DFT results

| Crystal | Symmetry | Case | Theory | Result | experiment |
|---|---|---|---|---|---|
| YMoN3 | C2/c | Ta substituting for Mo, 1 in 8 | DSH | theoretical energy separation between the highest filled and lowest empty states 1.685 eV; total spin magnetic moment of the cell 1 μB; largest atomic spin magnetic moment 0.637 μB | - |
| Cr$_3$C$_2$ | R$\bar{3}$c | - | r2SCAN meta-GGA | near-Fermi-level density of states (DOS, window half-width ≈ 0.2 eV) 1.164 states/eV per atom; G$_H$ 75.70 GPa; Young's modulus (Voigt–Reuss–Hill average) 209.6 GPa; second-order elastic constant C$_{11}$ 432.7 GPa; second-order elastic constant C$_{12}$ 212.4 GPa; second-order elastic constant C$_{13}$ 251.9 GPa | Cr3C2 (Pnma): shear modulus = 182 GPa (polycrystal, ultrasonic interferometry), Young's modulus = 400 GPa |
| TaWS$_4$ | P$\bar{6}$m2 | neutral tungsten vacancy (V$_{\mathrm{W}}$), 24-atom cell, from the pure elements | rev-vdW-DF2 | E$_{form}$ 6.08 eV | - |
| Ag$_5$Cu | P4/mmm | - | EAM (force field) | G$_H$ 32.85 GPa; Young's modulus (Voigt–Reuss–Hill average) 89.63 GPa; second-order elastic constant C$_{11}$ 167.2 GPa; second-order elastic constant C$_{12}$ 67.33 GPa; second-order elastic constant C$_{13}$ 98.63 GPa; second-order elastic constant C$_{33}$ 126.8 GPa | - |
| InCrO$_2$(11$\bar{2}$0) surface | R$\bar{3}$m | 9.0 Å film | r2SCAN meta-GGA | conduction band minimum below the vacuum level 3.83 eV | - |
| WMoIrAg(001) surface | Pmma | 9.8 Å film | HSEsol | vacuum work function 4.24 eV | - |
| Mg$_2$Y$_3$In | P$\bar{3}$m1 | - | optB86b-vdW | near-Fermi-level density of states (DOS, window half-width ≈ 0.2 eV) 0.939 states/eV per atom | - |
| SrBeSbH(11$\bar{2}$0) surface | P3m1 | 4.2 Å film | HISS+SOC | E$_{vac}$ − E$_{VBM}$ 4.68 eV | - |
| MgV4AlC2 | P-6m2 | (11-20) surface, 4.4 Å film | PET-OMat-S (machine-learned potential) | surface energy σ 2.44 J/m² | - |
| TaNb$_3$SeS$_{11}$ | Pm | - | r2SCAN+D3(BJ) | near-Fermi-level density of states (DOS, window half-width ≈ 0.4 eV) 0.215 states/eV per atom; ΔH$_{mix}$ relative to Ta$_4$SeS$_{11}$ (Pm) and Nb$_4$SeS$_{11}$ (Pm) 2.330 meV/atom | - |
| KUF$_6$(11$\bar{2}$0) surface | R$\bar{3}$ | 3.8 Å film | PET-OMat-S (machine-learned potential) | surface energy σ 0.07 J/m² | - |
| TaCo$_3$ | P6$_3$/mmc | - | PBEsol+DMFT | largest paramagnetic-state d-shell local moment at long times 0.213 μB; max. d-shell μ$_{inst}$ 1.441 μB; mass enhancement factor 1.472 | - |